First-principles data

BaNi₂P₂O₈ (R3̄)
functional: revPBE
maximum local spin moment: 1.593 Bohr magnetons
lab value: ordered moment = 2 μB (for Ni, 4.2 K, neutron diffraction)

Cs₂MoTlF₆ (Fm3̄m)
functional: PW91
maximum local spin moment: 2.518 Bohr magnetons

La₂CoCuSb₄ (P4̄m2), +1.5% biaxial strain in the (001) plane
functional: GGA-PBEsol
remark: doubtful
maximum local spin moment: 0.525 Bohr magnetons

Mn2AsPS6, sheet
functional: r²SCAN
maximum local spin moment: 4.021 Bohr magnetons

Na₄CuPdF₈ (P1̄), +2.4% biaxial strain in the (001) plane
functional: PBEsol+U
maximum local spin moment: 0.759 Bohr magnetons

TaVSe₅ (I4mm)
functional: SCAN
remark: doubtful
maximum local spin moment: 1.303 Bohr magnetons

Co₅MnO₁₂ (C2/m)
functional: HSE06
maximum local spin moment: 2.689 Bohr magnetons

LaPdNiGe₂ (P4/nmm)
functional: GGA-PBE
maximum local spin moment: 0.000 Bohr magnetons

FeMgO₂ (C2/m)
functional: GGA-PBEsol
remark: not the ground state
maximum local spin moment: 3.486 Bohr magnetons

Ag₅CrF₈ (R3̄m)
functional: r²SCAN
maximum local spin moment: 2.880 Bohr magnetons

Cu₃Al₃VO₈ (R3̄m)
functional: r²SCAN
maximum local spin moment: 1.560 Bohr magnetons

FeZnC₂O₆ (P1̄)
functional: PBE+U
maximum local spin moment: 3.770 Bohr magnetons

SrCaScIrO₆ (F4̄3m)
functional: GGA-PBEsol
remark: doubtful
maximum local spin moment: 0.049 Bohr magnetons

BaMn2Bi2 (I4/mmm)
functional: GGA-PBEsol
maximum local spin moment: 3.700 Bohr magnetons
density of electronic states g(E) within roughly 0.2 eV on either side of the Fermi level: 0.134 states/eV per atom
lab value: ordered moment = 3.83 μB (ThCr2Si2-type, single crystal, for Mn, 4 K, single-crystal neutron diffraction)

manganese sulfide (I4̄m2), -1.5% biaxial strain in the (001) plane
functional: GGA-PBEsol
maximum local spin moment: 3.869 Bohr magnetons
lab value: unstrained MnS (α, Fm-3m): ordered moment = 5 μB (for Mn, 4.2 K)

FeNiO₂ (P3m1), -2.4% biaxial strain in the (0001) plane
functional: GGA-PBE
maximum local spin moment: 3.611 Bohr magnetons
half-trace of the in-plane stress tensor (compression negative): -3.787 GPa